{"formula": "ZnHgS2", "sg": "Pmn21", "case": "-1.5% biaxial strain in the (001) plane", "xc": "PBEsol+D3(BJ)", "calculated bandgap [eV]": 0.43}
{"formula": "LaAgSi", "sg": "I41md", "xc": "HSE03", "calculated bandgap [eV]": 0.00}
{"formula": "Ti2MnIr2CuGa2", "sg": "P-4m2", "xc": "PBEsol+DMFT", "calculated bandgap [eV]": 0.00}
{"formula": "AlBP2", "sg": "P3m1", "case": "+2% uniaxial strain along [11-20]", "xc": "r2SCAN", "calculated bandgap [eV]": 0.63}
{"formula": "Cd2MnS3", "sg": "P63mc", "case": "+3% biaxial strain in the (11-20) plane, other dimensions held", "xc": "HSE06", "remark": "not the ground state", "calculated bandgap [eV]": 1.78}
{"formula": "pseudocubic Si3P4", "sg": "P-43m", "case": "-0.75% biaxial strain in the (110) plane", "xc": "HSE06", "calculated bandgap [eV]": 0.99}
{"formula": "LaMn2Ge2N", "sg": "Cmmm", "case": "-2% biaxial strain in the (001) plane", "xc": "PBEsol", "calculated bandgap [eV]": 0.00}
{"formula": "Lu2YBiO6", "sg": "R3", "xc": "HSE06", "calculated bandgap [eV]": 4.29}
{"formula": "Al2SiSe", "sg": "I-42d", "xc": "HSE06", "calculated bandgap [eV]": 1.80}
{"formula": "Pb2SeTe", "sg": "R-3m", "xc": "HSE06", "calculated bandgap [eV]": 0.88, "lab value": "PbSe0.5Te0.5 (alloy, Fm-3m): band gap 0.3 eV (300 K, optical gap)"}
{"formula": "Sc2NbZn", "sg": "P4/mmm", "case": "-3.6% biaxial strain in the (100) plane, other dimensions held", "xc": "HSE06", "calculated bandgap [eV]": 0.00}
{"formula": "In2Al2NP3", "sg": "Pmm2", "case": "-3% uniaxial strain along [010]", "xc": "r2SCAN+SOC", "calculated bandgap [eV]": 0.47}